Computed values

| Crystal | Symmetry | System | measured | Theory | Remark | Result |
|---|---|---|---|---|---|---|
| In2Ga2SeTe3 | Fmm2 | +2.4% biaxial strain in the (001) plane, other dimensions held | - | DFT (PBE) | doubtful: the gap is so narrow that the bands may be crossed or inverted | theoretical minimum direct band gap 0.023 eV |
| In6SiS | P-6m2 | - | - | DFT (PBEsol) | - | atomic volume 29.6 A^3/atom |
| tetradymite-type Sb$_2$SeTe$_2$ | - | (0001) in-plane biaxial strain of -2% | unstrained Sb2SeTe2 (rhombohedral tetradymite-type, R-3m): highest zone-centre phonon = 168 cm⁻¹ (300 K, polarised micro-Raman) | SevenNet-l3i5+D3(BJ) (machine-learned potential) | without LO-TO splitting | highest Γ-point phonon frequency 194 cm^-1 |
| AuAlTeSe | P4/nmm | - | - | r2SCAN meta-GGA | - | electronic density of states near the Fermi level (within about 0.2 eV) 0.200 states/eV per atom |
| Mn$_2$PBr | R3m | - | - | rev-vdW-DF2 | - | heat of formation -0.14 eV/atom |
| K$_2$PdCl$_4$ | P4/mmm | (001) in-plane biaxial strain of +1.5% | - | DFT (PBEsol) | - | lowest zone-center optical phonon frequency (negative if imaginary) 72.72 cm^-1 |
| CdZnO2 | Cmmm | on the lattice of MgZnO2 | - | DFT-LDA | - | theoretical band gap 0.00 eV |
| fluorite-type GeO$_2$ | - | - | GeO2 (quartz form, P3121): formation enthalpy = -540.1 kJ/mol (298 K) | MACE-MPA-0 (machine-learned potential) | - | heat of formation -1.22 eV/atom |
| VSiC2 | P63mc | - | - | PET-OMAD-S (machine-learned potential) | - | isotropic shear modulus μ (Hill approximation) 99.48 GPa; Hill Young's modulus E$_H$ 256.9 GPa; stiffness matrix element C11 374.1 GPa; stiffness matrix element C12 124.2 GPa; stiffness matrix element C13 121.3 GPa; stiffness matrix element C33 365.6 GPa |
| Ru7Co | P4/mmm | -0.8% uniaxial strain along [001] | - | SevenNet-l3i5 (machine-learned potential) | - | elastic strain energy 0.369 meV/atom; uniaxial normal stress (compression negative) -1.063 GPa |
| MoW$_3$Se$_8$ | - | sheet, in-plane strain: +2%, biaxial | - | DFT (PBEsol) | - | elastic strain energy 10.78 meV/atom; average in-plane stress σ$_{2D}$ (+ tensile, − compressive) 2.759 N/m |
| chalcopyrite MgSiN2 | I-42d | - | - | DFT (PBEsol) | - | heat of formation -1.42 eV/atom |
| SrAl$_2$ZrO$_6$ | Imm2 | (001) in-plane biaxial strain of +1.6% | - | DFT (PBE) | - | largest Al–ligand distance in the first coordination shell 2.119 Å; strain perpendicular to the (001) plane -0.858 % |
| CuAlO$_2$ | P4/mmm | - | - | PBE+D3(BJ) | - | mean Fermi velocity ⟨v$_F$⟩ 1.795 10⁵ m/s |
| MgZn$_5$S$_3$Se$_3$ | P3m1 | - | - | PET-MAD-S 1.6 (machine-learned potential) | - | lowest zone-center optical phonon frequency (negative if imaginary) 33.26 cm^-1 |
| AgCrSe$_2$ | R3m | (11$\bar{2}$0) in-plane biaxial strain of +1.5% | unstrained AgCrSe2 (ordered layered phase, R3m): band gap = 0.5 eV (single crystal, optical conductivity from reflectivity) | DFT (PBE) | - | theoretical band gap 0.15 eV |
| Co$_4$NiSi$_{10}$ | Immm | (001) in-plane biaxial strain of -1.6% | - | MACE-MPA-0 (machine-learned potential) | - | elastic strain energy 7.459 meV/atom; average in-plane stress (tensile positive) -5.910 GPa |
| CoAuSn8 | C222 | - | - | PET-OMat-S (machine-learned potential) | - | heat of formation -0.09 eV/atom |
| Hf$_2$S$_2$SeTe | P3m1 | - | - | DFT-LDA | - | atomic volume 23.1 A^3/atom |
| Be2YN2Cl | P-6m2 | +1.6% biaxial strain in the (0001) plane, other dimensions held | - | GW (G0W0@PBE) | - | theoretical minimum direct band gap 3.229 eV |
| LiNbCl$_6$ | R$\bar{3}$ | - | - | DFT (PBE) | - | orientationally averaged effective hole mass (harmonic average) 2.804 m₀; isotropic shear modulus μ (Hill approximation) 9.40 GPa; Hill Young's modulus E$_H$ 23.02 GPa; stiffness matrix element C11 23.57 GPa; stiffness matrix element C12 5.66 GPa |
| PtNi$_2$GeSi$_2$ | Pmm2 | - | - | DFT (PBE) | - | theoretical band gap 0.00 eV |
| TaS$_2$ | - | sheet | - | DFT (PBEsol) | - | electronic density of states near the Fermi level (within about 0.2 eV) 0.489 states/eV per atom; average two-dimensional elastic modulus E$_{2D}$ 102.0 N/m |
| MgSnO3 | R3c | -1% uniaxial strain along [0001] | - | PET-OMat-S (machine-learned potential) | - | lowest zone-center optical phonon frequency (negative if imaginary) 179.0 cm^-1 |